revTPSS gives AlBAs2 (P-4m2) (remark: doubtful: the cell and its end members may not have kept one structure) an alloy formation enthalpy from the F4̄3m parent compounds AlAs and BAs of 220.2 meV/atom.
GGA-PBEsol gives Al₃N₂P (#156) (constrained to the Ga₃N₂P lattice) (remark: doubtful) a basal-plane resistivity due to electron-phonon scattering at 300 K of 44.79 μΩ cm, a phonon-limited resistivity along the c axis at 300 K of 58.69 μΩ cm, an electron-phonon coupling strength λ of 0.248 and an electron mean free path at 300 K of 16.58 nm.
LDA gives NaSn (#123) (constrained to the NaBi lattice) a ⟨vF⟩ of 9.893 10⁵ m/s.
GGA-PBEsol gives NaAg₂ (#227) an electron-phonon coupling strength λ of 0.181 and an electron mean free path at 300 K of 27.14 nm.
r2SCANh gives Cu3AlGa2O6 (C2/m) a calculated band gap of 2.5 eV.
Experimentally, unstrained LiF (Fm-3m) has a highest zone-centre phonon of 305.2 cm⁻¹. GGA-PBEsol gives rock-salt lithium fluoride (biaxially strained by +0.5% in the (111) plane) (remark: without LO-TO splitting) a top zone-centre optical mode of 308 1/cm.
PET-OMAD-S (machine-learned potential) predicts that Cd₂TeSe (#115) has a mean atomic volume of 31 Å³/atom.
In the lab, unstrained GaN (P63mc) shows an electron mobility of 1265 cm²/(V s) (295 K, Hall mobility). In the lab, unstrained GaN (wurtzite, P63mc) shows a hole mobility of 30 cm²/(V s) (300 K). PBEsol on HSE06 bands+SOC gives wurtzite gallium nitride (biaxially strained by -3% in the (0001) plane) an electron mobility averaged over all directions at 300 K of 1476 cm²/(V s), a mean μe in the strained plane at 300 K of 1419 cm²/(V s), an electron mobility perpendicular to the strained plane at 300 K of 1591 cm²/(V s), a directionally averaged hole mobility at 300 K of 75.84 cm²/(V s), a mean in-plane hole mobility at 300 K (plane of strain) of 88.64 cm²/(V s) and a μp normal to the strained plane at 300 K of 50.25 cm²/(V s).
MACE-MPA-0 (machine-learned potential) gives HfPt₂Sn (#225) an elastic stiffness coefficient c11 of 169.5 GPa, an elastic stiffness coefficient c12 of 160.6 GPa and an elastic stiffness coefficient c44 of -4.68 GPa.
Experiment gives BeS (F-43m) a bulk modulus of 105 GPa. GGA-PBEsol gives zinc-blende beryllium sulfide (#216) a bulk modulus B of 97 GPa.
GGA-PBEsol predicts that HfWRuC (#187) (remark: without LO-TO splitting) has a top zone-centre optical mode of 663 1/cm.
In experiments on unstrained CuAl2 (I4/mcm), the resistivity is 6 μΩ cm. GGA-PBEsol gives CuAl2 (P-3m1) (on the lattice of NiAl2) a room-temperature resistivity of 4 μΩ cm.